Calculated properties

Sc6Ni2Si in P-62m by r2SCAN meta-GGA -> average interband ε_2 from 800 to 2500 nm 39.6, average 700–1350 nm optical absorption per particle volume for a small spherical nanoparticle in water 6.0 μm² per μm³, average 400–700 nm optical absorption per particle volume for a small spherical nanoparticle in water 16.5 μm² per μm³
Zr3ON in R-3 by r2SCAN meta-GGA -> relative width of the superconducting gap distribution on the Fermi surface in r2SCAN, with any spin-orbit coupling correction 28 %, clean-limit London penetration depth (r2SCAN, with any spin-orbit correction) 85 nm, coherence length ξ of the defect-free superconductor from r2SCAN, with any correction for spin-orbit interaction 46 nm, electron–phonon coupling constant times mean square phonon energy (r2SCAN, including any spin–orbit correction) 680 meV², ω_log (r2SCAN, with any SOC correction) 25.7 meV
YSn2 in Cmcm by r2SCAN meta-GGA -> atomic volume 26.4 Å³/atom
LaMg12 in I4/mmm by r2SCAN meta-GGA -> average interband ε_2 from 800 to 2500 nm 62.8, average 700–1350 nm optical absorption per particle volume for a small spherical nanoparticle in water 2.4 μm² per μm³, average 400–700 nm optical absorption per particle volume for a small spherical nanoparticle in water 10.7 μm² per μm³
NaCdSn in Imm2 by r2SCAN meta-GGA -> atomic volume 26.0 Å³/atom
Ga3BO6 in Pnma, temperature: 300 by r2SCAN meta-GGA -> lattice contribution to the c-axis thermal conductivity at room temperature from Boltzmann transport theory at the r2SCAN level 6.10 W m⁻¹ K⁻¹
NiV2Te2O10 in P-1 by Boltzmann equation in the hybrid HSE06 (remark: without scattering by spins) -> κ_ph anisotropy ratio (max/min, 300 K, HSE06-BTE) 1.71, lattice contribution to the thermal conductivity at room temperature, minimized over direction (Boltzmann equation, HSE06 hybrid functional) 1.86 W m⁻¹ K⁻¹, κ_l,avg (HSE06, T = 300 K) 2.7 W m⁻¹ K⁻¹
CdSb2O6(0001) slab in P-31m by r2SCAN meta-GGA -> E_surf 0.74 J m-2
Ti3Mn in Immm by r2SCAN+DMFT at 600 K with a fixed double counting -> sensitivity of the electrical resistivity to a factor-of-ten decrease in the assumed scattering rate 88 %
LiHo4Al3 in I4/mmm by r2SCAN meta-GGA -> atomic volume 23.1 Å³/atom
antiperovskite Tm3InN(111) slab by r2SCAN meta-GGA -> E_surf 1.56 J m-2
Cd4OSe3 in P-43m by r2SCAN meta-GGA -> volumetric mass density 5.81 g/cm^3, decomposition energy ΔE_d (compound minus competing phases) 89 meV atom⁻¹, crystal binding energy relative to isolated atoms 2.64 eV atom⁻¹
TiW7(310) slab in Im-3m by r2SCAN meta-GGA -> E_surf 3.87 J m-2
Zn3MnS4(11-20) slab in P3m1 by r2SCAN+U -> VBM depth below vacuum 6.28 eV
V4Zn5 in I4/mmm by r2SCAN meta-GGA -> atomic volume 13.8 Å³/atom [measured: volume = 14.22 Å³/atom (diffraction)]
CdInAlSe4 in I-4 by r2SCANh -> E_form -0.90 eV atom⁻¹